Cd2Al2O5 [P-3m1], 4 GPa by GLLB-SC → theoretical band gap Eg 2.21 eV
β-Si3N4 [P63/m], -1% uniaxial strain along [0001] by PBEsol (remark: without LO-TO splitting) → highest optical phonon frequency at Γ 1050 cm-1; vs experiment: unstrained Si3N4 (P63/m): highest zone-centre phonon = 1047 cm⁻¹ (Raman)
YTaO4 [P21], +2.25% shear strain between [001] and [010] by PBEsol → effective mass of electrons 1.39 m0
NaTlCl3 [Fm-3m] by PBE → effective mass of electrons 0.27 m0
NaLiTaNbO6 [R3] by LDA → theoretical band gap Eg 3.29 eV
Nb2MoGeSi5 [Cm] by PBE → average DOS within approximately ±0.2 eV of the Fermi level 0.273 states/eV per atom
Sr2RuTiO6 [P4/mmm] by PBE (remark: doubtful) → maximum local spin moment 0.483 μ_B
RuCoNi [P3m1] by PBEsol (remark: doubtful) → magnetization M 0.54 μB/atom